| Compound | Symmetry | Case | Method | Remark | Result | measured |
|---|---|---|---|---|---|---|
| ordered Mo$_{0.75}$W$_{0.25}$Si$_2$ | Immm | (010) biaxial strain, ε = +1% | PBE | - | density of states within about 0.4 eV of the Fermi energy 0.125 states/eV per atom; E$_{strained}$ − E$_{unstrained}$ 3.776 meV per atom; direction-averaged in-plane stress σ$_{ip}$ (positive for tension) 4.595 GPa | - |
| ZnSnN2 | Cm | - | PBE | - | volume per atom 14.0 A^3/atom | - |
| Cs$_2$Ge$_2$Br$_3$I$_3$ | Cm | - | PBEsol | - | reciprocal of the direction-averaged inverse hole effective mass 0.056 m₀ | - |
| SnO$_2$ | P6$_2$22 | P = 4 GPa | r²SCAN | doubtful | lattice parameter c 6.824 Å | - |
| GaAlNP | P3m1 | uniaxial [11$\bar{2}$0] strain of -3% | PBE | - | min. optical phonon freq. at Γ (imag. as negative) 123.0 cm⁻¹ | - |
| TaWS$_2$Se$_2$ | P$\bar{6}$m2 | - | r2SCAN+D3(BJ) | - | volume per atom 19.9 A^3/atom | - |
| MoAsBr | R3m | P = 0.5 GPa | r2SCAN+rVV10 | without LO-TO splitting | highest optical phonon frequency at Γ 316 cm⁻¹ | - |
| ZrSi$_5$C$_3$Ge$_3$ | P3m1 | - | PBEsol | - | volume per atom 14.6 A^3/atom | - |
| Y$_2$Si$_2$O$_7$ | P2$_1$/m | - | SevenNet-0 (machine-learned potential) | - | formation energy -3.26 eV/atom | - |
| Ti$_3$GeO$_8$ | Pm | uniaxial [010] strain of +1% | PBEsol | doubtful | electron effective mass 1.39 m₀ | - |
| Cr$_{20}$Mn$_3$P$_6$ | Fm$\bar{3}$m | - | PBE | - | maximum site-projected spin moment 3.310 μB | - |
| Sr$_2$MoCrO$_6$ | P4/mmm | - | PET-OMat-S (machine-learned potential) | not the ground state | min. optical phonon freq. at Γ (imag. as negative) 94.57 cm⁻¹ | - |
| ordered SnS$_{0.5}$Se$_{1.5}$ | P$\bar{3}$m1 | (0001) plane strained biaxially by +1%, remaining dimensions unchanged | GLLB-SC | - | reciprocal of the direction-averaged inverse hole effective mass 0.694 m₀ | - |
| TaCo$_6$Ge$_6$ | P6/mmm | - | r²SCAN | - | volume per atom 12.6 A^3/atom | - |
| YScGa4N6 | Cm | - | PBEsol | - | reciprocal of the direction-averaged inverse hole effective mass 1.449 m₀ | - |
| ordered Sn$_{0.4}$Ge$_{0.6}$Te | C2/m | (001) biaxial strain, ε = +1% | PBEsol | - | unit-cell parameter a 14.39 Å; length of lattice vector b 4.319 Å; lattice parameter c 10.42 Å; crystal density 6.436 g cm⁻³; avg. NN distance r$_{NN}$ 2.987 Å; smallest first-neighbour distance of germanium 2.950 Å | - |
| GaBP$_2$ | P$\bar{4}$m2 | - | PBEsol | - | unit-cell parameter a 3.470 Å; lattice parameter c 5.131 Å; crystal density 3.828 g cm⁻³; avg. NN distance r$_{NN}$ 2.102 Å; smallest first-neighbour distance of gallium 2.290 Å; longest Ga–X distance (X = first-shell neighbor) 2.290 Å | - |
| BaCu$_2$PCl | I4mm | - | PW91 | doubtful: it includes the strain energy of another functional's geometry | formation energy -0.85 eV/atom | - |
| SnSb$_2$Te$_4$ | I$\bar{4}$m2 | - | PBEsol | - | volume per atom 32.6 A^3/atom | SnSb2Te4 (R-3m): volume = 31.94 Å³/atom (diffraction) |
| Sr$_2$SnMnO$_6$ | P$\bar{3}$m1 | - | PBE | not the ground state | magnetic moment per atom 0.30 μB/atom | - |
| ZrSiGe2 | Pmm2 | - | PBEsol | - | volume per atom 19.5 A^3/atom | - |
| PdNi3 | Cmmm | - | EAM (force field) | - | bulk modulus B 156 GPa | - |
| 2H-SnS$_2$ | - | - | PBEsol+D3 | - | volume per atom 21.7 A^3/atom | - |
| Sr$_3$Au$_2$ | R$\bar{3}$ | [0001]–[11$\bar{2}$0] shear strain: +3.38% | PBE | - | avg. NN distance r$_{NN}$ 3.214 Å; smallest first-neighbour distance of gold 3.143 Å; longest Au–X distance (X = first-shell neighbor) 3.694 Å | - |